First-principles data

Task: estimate the SevenNet-0 (machine-learned potential) result for hexagonal WC.
Answer: volume per atom 10.6 A^3/atom
In experiments on it, the volume is 10.38 Å³/atom (300 K, diffraction).

Q: What does PET-OMAD-S (machine-learned potential) give for NbRu2Al [P4/mmm, no. 123]?
A: The volume per atom is 14.4 A^3/atom.
As measured, NbRu2Al (Fm-3m) has a volume of 14.43 Å³/atom (diffraction).

Q: What does optB88-vdW give for SrCd2Si2 [I4/mmm, no. 139] (constrained to the SrCd2Ge2 lattice)?
A: The average DOS within approximately ±0.2 eV of the Fermi level is 0.416 states/eV per atom.

Task: estimate the PBEsol result for NaLi3I4 [Pm-3m, no. 221].
Answer: static relative permittivity 17.9

Task: estimate the PBEsol result for InSc2N3 [I-4m2].
Answer: calculated min. direct gap 1.881 eV

Q: What does PBEsol give for Ta3NbC4 [Cmmm]?
A: The ΔHf is -0.67 eV atom⁻¹.

Task: estimate the r2SCAN result for SnIn2 [Fm-3m] (on the lattice of AuIn2).
Answer: free-carrier plasma energy averaged over all directions 6.322 eV and directionally averaged resistivity–mean free path product 16.76 10⁻¹⁶ Ω m²

Q: What does PBE0 give for PbZnSe2 [P-4m2] (on the lattice of CdZnSe2) (remark: doubtful: the step to a band edge, which was taken from another method's bands, may not hold here)?
A: The calculated band gap is 1.11 eV.

Q: What does PBEsol give for NbMo [Pm-3m, no. 221] (superlattice period 1 + 1)?
A: The ΔHf is -0.13 eV atom⁻¹.

Q: What does PBEsol give for B2 IrAl [Pm-3m] (at 10 GPa)?
A: The Fermi velocity averaged over the Fermi surface is 4.947 10⁵ m/s, the G_Hill is 118.7 GPa, the Hill Young's modulus EH is 313.8 GPa, the C11 is 395.4 GPa, the C12 is 244.0 GPa and the C44 is 160.4 GPa.

Task: estimate the PET-MAD-S 1.6 (machine-learned potential) result for WNbCSi [P3m1].
Answer: bulk modulus K 241 GPa

Task: estimate the HSE06@PBE result for GaAlN2 [R-3m] (+2% biaxial strain in the (11-20) plane).
Answer: calculated min. direct gap 3.749 eV